C16H8N2 (P-1), at 1 GPa by HSE06+D3 => theoretical smallest direct gap 2.135 eV
AuCuBa4Si6 (Fmm2, orthorhombic) by DFT (r2SCAN) => density of states within about 0.4 eV of the Fermi level 0.307 states/eV per atom, shear modulus (Hill average) 43.61 GPa, Young's modulus (Hill average) 105.4 GPa, Poisson's ratio (Hill average) 0.209, longitudinal speed of sound in a polycrystal 4.750 km/s, transverse speed of sound in a polycrystal 2.882 km/s
SnSi8C (R3m, rhombohedral), uniaxial strain ε = -0.8% along [11-20] by HSEsol => theoretical band gap 0.00 eV
Sb (Im-3m, cubic), under 4 GPa by PBEsol+SOC => density of states within about 0.2 eV of the Fermi level 0.574 states/eV per atom, mean Fermi velocity 14.86 10⁵ m/s
Fe12Mn3Ni (Pm-3m) by PET-OMat-S (machine-learned potential) => longitudinal speed of sound in a polycrystal 5.685 km/s, transverse speed of sound in a polycrystal 3.043 km/s, elastic Debye temperature 450.8 K
NiIr8 (I4/mmm, tetragonal), uniaxial strain ε = -0.75% along [100] by DFT (PBEsol) => density of states within about 0.2 eV of the Fermi level 1.056 states/eV per atom, energy relative to the unstrained cell 1.340 meV/atom, uniaxial stress, positive in tension -4.279 GPa
Ga2Se2S (R3m, rhombohedral) by r2SCAN+rVV10 (remark: doubtful: the cells may differ in a second way, such as a distortion that only some of them made, so their differences needn't come from the stated change) => formation energy -0.66 eV per atom
BeCd3TeS3 (Amm2), on the lattice of BeHg3TeS3 by DFT (r2SCAN) => onset of strong absorption (10 per μm) 3.155 eV, reflectance at 589 nm 20.72 %, refractive index at 589 nm 2.663, extinction coefficient at 589 nm 0.133, refractive index at 193 nm 2.072, extinction coefficient at 193 nm 1.829
NbF4 (I4/mmm) by HISS => density of states within about 0.2 eV of the Fermi level 0.268 states/eV per atom
ZnSiO3 (Amm2, orthorhombic) by hybrid DFT (HSE06) => electron effective mass 0.43 electron masses
orthorhombic CaCl2 (Pnnm) by DFT (LDA) => theoretical smallest direct gap 5.206 eV; vs measured: band gap 10.5 eV (single crystal, XPS and quantum yield)
CuY3O6 (P-1, triclinic) by N12 => elastic Debye temperature 498.0 K
Ti2MoSe3Te3 (P3m1, trigonal) by rev-vdW-DF2 => density of states within about 0.2 eV of the Fermi level 0.439 states/eV per atom
MnMgSi (P4/nmm, tetragonal), uniaxial strain ε = -1.2% along [001] by hybrid DFT (HSE06) => theoretical band gap 0.00 eV
1T-NbS2 (P-3m1), +1.2% uniaxial strain along [1-100] by r2SCAN+D3(BJ) => density of states within about 0.2 eV of the Fermi level 0.611 states/eV per atom, mean Fermi velocity 4.485 10⁵ m/s, energy relative to the unstrained cell 1.166 meV/atom, uniaxial stress, positive in tension 1.726 GPa
HgCdMg4Te6 (P1, triclinic) by MACE-MPA-0 (machine-learned potential) => shear modulus (Hill average) 12.52 GPa, Young's modulus (Hill average) 33.37 GPa, Poisson's ratio (Hill average) 0.333, longitudinal speed of sound in a polycrystal 3.294 km/s, transverse speed of sound in a polycrystal 1.650 km/s, elastic Debye temperature 167.8 K
Ti2TaNbNi2Al10 (I4/mmm) by DFT (r2SCAN) => volume 15.1 Å³ per atom
SbPTe (P4/nmm) by SCAN+rVV10 (remark: doubtful) => density of states within about 0.2 eV of the Fermi level 0.540 states/eV per atom
NiMnSrAs2 (I-4m2, tetragonal) by DFT (PBEsol) => volume 18.5 Å³ per atom
In2Al4PSb5 (Cm), -3.6% biaxial strain in the (001) plane by mBJ => theoretical band gap 0.91 eV
PdCo7 (P-6m2, hexagonal) by MEAM (force field) => volume 11.8 Å³ per atom
Zr8Ru3Zn (P4/mmm) by hybrid DFT (HSE06) (remark: without LO-TO splitting) => highest zone-center phonon 257 cm⁻¹
Sn5S6Te4 (P3m1, trigonal) by DFT (LDA) (remark: doubtful: it includes the strain energy of another functional's geometry) => formation energy -0.27 eV per atom
FeO (P6_3/mmc, hexagonal), spin-parallel state by DFT (PBEsol) => density of states within about 0.4 eV of the Fermi level 0.638 states/eV per atom, spin polarisation near the Fermi level -85.15 %, largest spin moment on one atom 3.582 μB; vs measured: FeO (Fm-3m): ordered moment 4.03 μB (for Fe, for the composition Fe₀.₉₉O, at 8 K, by neutron diffraction, on a powder)
InGa4Al2N7 (R3m) by DFT (r2SCAN) => theoretical band gap 1.36 eV
HfAl2ZnN4 (Pm, monoclinic) by DFT (PBEsol) => electron effective mass 0.32 electron masses
In2GaAlAs4 (P3m1) by DFT (PBEsol) => volume 25.5 Å³ per atom
CI3F (Pnma), at 1.5 GPa by r2SCAN+D3(BJ) => volume 28.6 Å³ per atom
ZnCsP (P-6m2, hexagonal), uniaxial strain ε = -0.8% along [1-100] by DFT (PBEsol) => hole mass (harmonic mean over directions) 0.261 m_e, energy relative to the unstrained cell 0.538 meV/atom, uniaxial stress, positive in tension -0.725 GPa
VS2 (Pa-3, cubic) by OFR2 (remark: doubtful: it includes the strain energy of another functional's geometry) => energy relative to the octahedral (1T) structure 171.8 meV/atom
Ga2Fe2S5 (P-3m1, trigonal) by r2SCAN+rVV10 (remark: not the ground state) => largest spin moment on one atom 3.562 μB
TiZrBi (P4/nmm), on the lattice of ScZrBi by DFT (PBEsol) => mean distance to the nearest neighbour 2.971 Å, mean distance from the Ti site to its 5 nearest neighbours 2.992 Å